## NbSn<sub>2</sub> (I4/mcm)
PBEsol results
volume: 21.8 Å^3/atom
measured: NbSn2 (Fddd): volume 22.12 Å³/atom (diffraction)

## CaC<sub>6</sub> (P6<sub>3</sub>/mmc), neutral Ca interstitial (Ca<sub>i</sub>), 42 atoms per supercell
SCAN+rVV10 results
remark: doubtful: the cell, or its vacuum, may be too small for this result
DOS within ~0.4 eV of E<sub>F</sub>: 0.171 states/eV per atom

## α-As<sub>2</sub>Te<sub>3</sub>, Te-site Cu (Cu<sub>Te</sub>) (site 3 of 3), 1/18 substitution
SevenNet-0 (machine-learned potential) results
remark: doubtful: it includes the strain energy of another functional's geometry
substitution energy: 1.09 eV

## K<sub>2</sub>PtH<sub>4</sub> (P4<sub>2</sub>/mnm), (100) slab, 5.6 Å thin film
TM results
valence band maximum below the vacuum level: 4.69 eV

## Pt2In3 (P-3m1), Mn substituting for Pt, 1 in 12
r2SCAN results
a: 4.582 Å
lattice constant c: 5.560 Å
average distance from the impurity site to the 11 nearest atoms: 2.890 Å
relative change in volume per atom: 0.475 %

## RhPoBr (C2/m)
PET-MAD-S 1.6+D3(BJ) (machine-learned potential) results
bulk modulus: 37 GPa

## NaYPO4F (C2/m), Hf substituting for Y, 1 in 4
DD-RSH-CAM results
calculated largest energy gap near the Fermi level: 6.338 eV
calculated occupied-unoccupied gap: 3.490 eV
net spin magnetization integrated over the cell: 1 Bohr magnetons

## Mn<sub>4</sub>Pt<sub>4</sub>Ni<sub>5</sub> (I4/m)
PET-OMat-S (machine-learned potential) results
remark: not the ground state
C<sub>44</sub>: 102.7 GPa
largest normal-mode wavenumber at the simulation cell's Brillouin-zone center: 256.1 cm^-1
Hill-averaged Poisson ratio: 0.304
longitudinal sound velocity v<sub>l</sub> (polycrystalline): 4.478 km/s
polycrystalline transverse sound velocity: 2.375 km/s
Debye characteristic temperature from elastic data: 334.5 K

## Pd<sub>6</sub>InSb (P4/mmm), neutral missing Sb atom (V<sub>Sb</sub>), 32 atoms per supercell
r2SCAN results
DOS within ~0.4 eV of E<sub>F</sub>: 0.670 states/eV per atom

## Hf<sub>4</sub>Cu<sub>11</sub>Ni (Cm)
PBEsol results
volume: 13.6 Å^3/atom

## YScCu<sub>2</sub>Ga<sub>2</sub> (P-3m1), (11-20) slab, 8.5 Å thin film
r2SCAN results
workfunction: 4.16 eV

## K<sub>2</sub>SbBr<sub>5</sub> (C2)
PBEsol results
closest atom–atom distance: 2.633 Å

## ordered Si<sub>0.5</sub>Ge<sub>0.125</sub>Sn<sub>0.375</sub> (P3m1)
PET-OMAD-S (machine-learned potential) results
C<sub>44</sub>: 27.66 GPa
Hill-averaged Poisson ratio: 0.280
calculated Vickers hardness (empirical relation): 4.761 GPa

## tetragonal PtS, Pt-site Cd (Cd<sub>Pt</sub>), 1/16 substitution
PBEsol results
substitution energy: 0.20 eV

## TaNbMoP<sub>3</sub> (Amm2), (010) slab, 8.1 Å thin film
r2SCAN+SOC results
remark: doubtful: it includes the strain energy of another functional's geometry
surface energy: 2.56 J/m^2

## InNiO<sub>3</sub> (R3c)
PBEsol results
bulk modulus: 176 GPa

## HfZrCoAs (P2<sub>1</sub>/m), (001) slab, 14.0 Å thin film
PBEsol+DMFT results
max. long-lived d moment (PM state): 0.156 Bohr magnetons
maximum equal-time d-shell moment: 1.446 Bohr magnetons
mass enhancement m*/m: 1.105

## K<sub>2</sub>NiCl<sub>5</sub> (I4mm)
HSE06 results
formation energy from the elements: -1.44 eV atom⁻¹

## BaMnN<sub>3</sub> (Cmcm), (100) slab, 6.2 Å thin film
HSE06 results
calculated E<sub>gap</sub>: 0.00 eV

## CaSn2Te3 (P-3m1)
r2SCAN results
electron effective mass m*: 0.19 m_e

## Rh2CoAl3 (P4/mmm), neutral Rh-on-Co antisite, 24-atom cell
r2SCAN results
average outward displacement of the defect's nearest neighbors: 0.041 Å
max. displacement of host atoms: 0.041 Å

## Co<sub>2</sub>FeSi (P4/mmm), Fe-site Mn (Mn<sub>Fe</sub>), 1/8 substitution
PBEsol results
DOS within ~0.4 eV of E<sub>F</sub>: 0.849 states/eV per atom
spin polarization ratio near the Fermi energy: -49.09 %
net spin magnetization integrated over the cell: 41.77 Bohr magnetons
maximum site-projected spin moment: 2.987 Bohr magnetons

## Al<sub>7</sub>As<sub>6</sub>Sb (R3m), neutral missing Al atom (V<sub>Al</sub>) (site 2 of 7), relative to the pure elements, supercell of 42 atoms
PBEsol results
formation enthalpy: 2.48 eV

## Pb<sub>3</sub>O<sub>4</sub> (P4<sub>2</sub>/mbc), Pb-site Al (Al<sub>Pb</sub>) (3-fold site), 1/12 substitution
AM05 results
remark: doubtful: it includes the strain energy of another functional's geometry
substitution energy: -2.89 eV